Simulation summary

When MgBeSi₂P₄ (space group I4̄) is calculated with r2SCAN+rVV10, the lattice thermal conductivity κ_a at 300 K from r2SCAN BTE calculations is 36.31 W m-1 K-1, the BTE-calculated b-direction phonon thermal conductivity κ_ph at 300 K in r2SCAN is 36.31 W m-1 K-1, the r2SCAN BTE lattice thermal conductivity along c at 300 K is 36.78 W m-1 K-1, the κ-weighted median phonon MFP (r2SCAN, BTE, 300 K) is 208.4 nm, the average lattice thermal conductivity κ_L at 300 K without isotope scattering (Boltzmann transport equation, r2SCAN) is 37.49 W m-1 K-1 and the r2SCAN BTE 4ph share of heat-carrying phonon scattering at T = 300 K is 6.2 %.

We ran DFT (r2SCAN) on Ca₄Ta₂O₉ (space group P3̄c1) and found that its lattice thermal conductivity κ_a at 300 K from r2SCAN BTE calculations is 4.74 W m-1 K-1, its BTE-calculated b-direction phonon thermal conductivity κ_ph at 300 K in r2SCAN is 4.74 W m-1 K-1, its r2SCAN BTE lattice thermal conductivity along c at 300 K is 5.08 W m-1 K-1, its κ-weighted median phonon MFP (r2SCAN, BTE, 300 K) is 43.0 nm, its average lattice thermal conductivity κ_L at 300 K without isotope scattering (Boltzmann transport equation, r2SCAN) is 4.90 W m-1 K-1 and its r2SCAN BTE 4ph share of heat-carrying phonon scattering at T = 300 K is 4.0 %.

We ran DFT (r2SCAN) on Cu₂ZnSiTeS₃ (space group Pmn2₁) and found that its lattice thermal conductivity κ_a at 300 K from r2SCAN BTE calculations is 5.43 W m-1 K-1, its BTE-calculated b-direction phonon thermal conductivity κ_ph at 300 K in r2SCAN is 5.12 W m-1 K-1, its r2SCAN BTE lattice thermal conductivity along c at 300 K is 6.92 W m-1 K-1, its κ-weighted median phonon MFP (r2SCAN, BTE, 300 K) is 186.1 nm, its average lattice thermal conductivity κ_L at 300 K without isotope scattering (Boltzmann transport equation, r2SCAN) is 5.92 W m-1 K-1 and its r2SCAN BTE 4ph share of heat-carrying phonon scattering at T = 300 K is 12.8 %.

When NiAsO₃ (space group P1) is calculated with DFT (r2SCAN) (remark: without scattering by spins), the lattice thermal conductivity κ_a at 300 K from r2SCAN BTE calculations is 8.29 W m-1 K-1, the BTE-calculated b-direction phonon thermal conductivity κ_ph at 300 K in r2SCAN is 5.33 W m-1 K-1, the r2SCAN BTE lattice thermal conductivity along c at 300 K is 6.49 W m-1 K-1, the average lattice thermal conductivity κ_L at 300 K without isotope scattering (Boltzmann transport equation, r2SCAN) is 6.69 W m-1 K-1 and the largest principal value of the r2SCAN BTE lattice thermal conductivity tensor at 300 K is 9.28 W m-1 K-1.

We ran r2SCAN+rVV10 on SrW4O12 (space group Im-3m) (remark: without scattering by electrons; metallic, and in good metals electrons carry most of the heat; the lattice part leaves out scattering by electrons, so may be too high) and found that its lattice thermal conductivity κ_a at 300 K from r2SCAN BTE calculations is 19.25 W m-1 K-1, its BTE-calculated b-direction phonon thermal conductivity κ_ph at 300 K in r2SCAN is 19.25 W m-1 K-1, its r2SCAN BTE lattice thermal conductivity along c at 300 K is 19.25 W m-1 K-1, its average lattice thermal conductivity κ_L at 300 K without isotope scattering (Boltzmann transport equation, r2SCAN) is 19.34 W m-1 K-1 and its largest principal value of the r2SCAN BTE lattice thermal conductivity tensor at 300 K is 19.25 W m-1 K-1.

When Mo2SeS3 (space group P3m1) is calculated with r2SCAN+rVV10, the lattice thermal conductivity κ_a at 300 K from r2SCAN BTE calculations is 81.78 W m-1 K-1, the BTE-calculated b-direction phonon thermal conductivity κ_ph at 300 K in r2SCAN is 81.78 W m-1 K-1, the r2SCAN BTE lattice thermal conductivity along c at 300 K is 1.78 W m-1 K-1, the κ-weighted median phonon MFP (r2SCAN, BTE, 300 K) is 148.9 nm, the average lattice thermal conductivity κ_L at 300 K without isotope scattering (Boltzmann transport equation, r2SCAN) is 64.04 W m-1 K-1 and the r2SCAN BTE 4ph share of heat-carrying phonon scattering at T = 300 K is 2.0 %.

When KBO₂ (space group R3̄c) is calculated with DFT (r2SCAN), the lattice thermal conductivity κ_a at 300 K from r2SCAN BTE calculations is 1.13 W m-1 K-1, the BTE-calculated b-direction phonon thermal conductivity κ_ph at 300 K in r2SCAN is 1.13 W m-1 K-1, the r2SCAN BTE lattice thermal conductivity along c at 300 K is 0.83 W m-1 K-1, the κ-weighted median phonon MFP (r2SCAN, BTE, 300 K) is 5.5 nm, the average lattice thermal conductivity κ_L at 300 K without isotope scattering (Boltzmann transport equation, r2SCAN) is 1.04 W m-1 K-1 and the r2SCAN BTE 4ph share of heat-carrying phonon scattering at T = 300 K is 28.2 %.

When scheelite-type YVO4 (space group I41/a) is calculated with DFT (r2SCAN), the lattice thermal conductivity κ_a at 300 K from r2SCAN BTE calculations is 8.00 W m-1 K-1, the BTE-calculated b-direction phonon thermal conductivity κ_ph at 300 K in r2SCAN is 8.00 W m-1 K-1, the r2SCAN BTE lattice thermal conductivity along c at 300 K is 6.43 W m-1 K-1, the κ-weighted median phonon MFP (r2SCAN, BTE, 300 K) is 24.6 nm, the average lattice thermal conductivity κ_L at 300 K without isotope scattering (Boltzmann transport equation, r2SCAN) is 7.48 W m-1 K-1 and the r2SCAN BTE 4ph share of heat-carrying phonon scattering at T = 300 K is 3.2 %. When YVO4 (I41/amd) is measured, the thermal conductivity is 8.9 W/(m K) (in the basal plane, 295 K, quasi-one-dimensional flash method) and the thermal conductivity is 12.1 W/(m K) (along c, 295 K, quasi-one-dimensional flash method).